When CsI [Fm-3m] is calculated with GW (G0W0@PBE), the calculated smallest valence-to-conduction band gap at the same k-point is 6.100 eV. In the lab, CsI (Pm-3m) shows a band gap of 6.4 eV (host lattice of activated phosphor).

We ran DFT (PBEsol) on α-molybdenum diboride [P6/mmm] and found that its single-crystal elastic constant C13 is 246.2 GPa, its single-crystal elastic constant C33 is 412.2 GPa, its single-crystal elastic constant C44 is 161.4 GPa, its Poisson's ratio from the Hill-averaged bulk and shear moduli is 0.274, its longitudinal acoustic velocity (polycrystalline average) is 8.529 km/s and its polycrystalline transverse sound velocity is 4.755 km/s.

We ran DFT-LDA on titanium dibromide (TiBr2) [Fm-3m] and found that its largest atomic spin magnetic moment is 2.154 μB.

We ran DFT (PBE) on zincblende aluminum arsenide [F-43m] (-1.5% biaxial strain in the (001) plane) and found that its static dielectric constant is 11.4. When unstrained AlAs (F-43m) is measured, the static permittivity is 10.06 (300 K).

We ran DFT (PBEsol) on hexagonal close-packed lanthanum and found that its bulk modulus B0 is 27 GPa. Experiment gives La (4-layer polytype, P63/mmc) a bulk modulus of 27.9 GPa (CRC handbook value).

We ran HSE06@PBE on Ga3InSSe3 [P3m1] (-0.8% biaxial strain in the (0001) plane) and found that its calculated energy gap is 1.60 eV.

When HfSe8Ti2Zr [Pmm2] is calculated with DFT (PBEsol), the atomic volume is 24.8 Å3/atom.

We ran rev-vdW-DF2 on InBN2 [Pmmn] and found that its harmonic average of the effective mass of holes over crystal directions is 0.299 m₀.

We ran DFT (PBE) on BiCd2O6Ta [R-3] (-1% biaxial strain in the (0001) plane) and found that its electron effective mass m* is 0.44 m₀.

When willemite-II silicon nitride is calculated with HSE06@PBE, the calculated smallest valence-to-conduction band gap at the same k-point is 5.735 eV. When Si3N4 (γ, spinel, Fd-3m) is measured, the band gap is 5.05 eV (direct).

We ran hybrid DFT (HSE06) on O9Pb3Ti2Zr [P4mm] and found that its calculated smallest valence-to-conduction band gap at the same k-point is 3.935 eV.

We ran optB88-vdW on Ruddlesden-Popper O4Sr2Zr (remark: without LO-TO splitting) and found that its top zone-centre optical mode is 601 cm⁻¹.

We ran rev-vdW-DF2 on Ge2InScTe5 [P3m1] (at 2 GPa) and found that its lattice parameter along the a axis is 4.069 angstrom, its c is 17.37 angstrom, its ρ is 6.286 g/cm3, its mean NN distance is 2.851 angstrom, its shortest center-to-vertex distance in the Ge coordination polyhedron is 2.786 angstrom and its maximum distance from Ge to its first-shell neighbors is 2.793 angstrom.

When O6Pb2SnTi [I4mm] is calculated with PBE0, the calculated smallest valence-to-conduction band gap at the same k-point is 4.010 eV.

When AsPTa2 [P-6m2] (P-6m2 order with 62% unlike pairs) is calculated with PET-OMAD-S (machine-learned potential), the atomic volume is 16.3 Å3/atom.

We ran AM05 on In2GaAlP4 [I-4] and found that its harmonic average of the effective mass of holes over crystal directions is 0.224 m₀.

When rutile germanium dioxide [P42/mnm] is calculated with r²SCANh, the calculated energy gap is 3.29 eV. As measured, it has a band gap of 4.68 eV (rutile, 10 K, optical absorption).

When As2Ga4PSb [Amm2] is calculated with PET-OMat-S (machine-learned potential), the atomic volume is 24.6 Å3/atom.

We ran SevenNet-l3i5 (machine-learned potential) on Pt2Sb [P4/nmm] (remark: without LO-TO splitting) and found that its top zone-centre optical mode is 176 cm⁻¹.

We ran PBE+D3(BJ) on CdCl4Zn [P2/m] (remark: doubtful) and found that its harmonic average of the effective mass of holes over crystal directions is 1.344 m₀.

We ran GFN1-xTB (tight binding) on beta-gallium oxide [C2/m] and found that its atomic volume is 11.2 Å3/atom. When Ga2O3 (C2/m) is measured, the volume is 10.44 Å³/atom (273 K, diffraction).

We ran PET-OMat-S (machine-learned potential) on AgIn4 [I4/mmm] (remark: doubtful: it relaxed to a cell whose proportions differ from the given one's by over 8%; without LO-TO splitting) and found that its top zone-centre optical mode is 102 cm⁻¹.

We ran DFT (PBEsol) on Mg4O5Zn [I4/m] and found that its calculated smallest valence-to-conduction band gap at the same k-point is 3.843 eV.

We ran optB88-vdW on CoCuPt [P3m1] (remark: not the ground state) and found that its D(E) averaged from about 0.4 eV below to about 0.4 eV above EF is 1.077 states/eV per atom and its largest atomic spin magnetic moment is 1.751 μB.

When Ga4SSe2Te [P3m1] is calculated with PET-MAD-S 1.6+D3(BJ) (machine-learned potential), the atomic volume is 25.0 Å3/atom.

When 1T-hafnium disulfide (+2.4% biaxial strain in the (0001) plane, other dimensions held) is calculated with PBE+D3(BJ), the mean NN distance is 2.556 angstrom, the shortest center-to-vertex distance in the Hf coordination polyhedron is 2.556 angstrom and the maximum distance from Hf to its first-shell neighbors is 2.556 angstrom.

When S3SeSnZr [P3m1] is calculated with PBE0, the calculated energy gap is 1.78 eV.

We ran DFT-LDA on CGeNb2 MAX phase and found that its D(E) averaged from about 0.2 eV below to about 0.2 eV above EF is 0.366 states/eV per atom.

We ran DFT (PBE) on BaGeCO [R3m] (remark: doubtful: it includes the strain energy of another functional's geometry) and found that its E_form is 0.30 eV atom⁻¹.

We ran AM05 on C2SiW [P63mc] and found that its D(E) averaged from about 0.2 eV below to about 0.2 eV above EF is 0.355 states/eV per atom.

When YFe2Si2 [I4/mmm] (+2% biaxial strain in the (001) plane, other dimensions held) is calculated with DFT-LDA, the calculated energy gap is 0.00 eV.

When manganese gallium nitride (Mn3GaN) [Pm-3m] is calculated with DFT-LDA, the D(E) averaged from about 0.2 eV below to about 0.2 eV above EF is 0.673 states/eV per atom, the spin polarization around the Fermi energy is -15.30 % and the largest atomic spin magnetic moment is 0.889 μB. Experimentally, it has an ordered moment of 2.34 μB (cubic, for Mn, 4.2 K).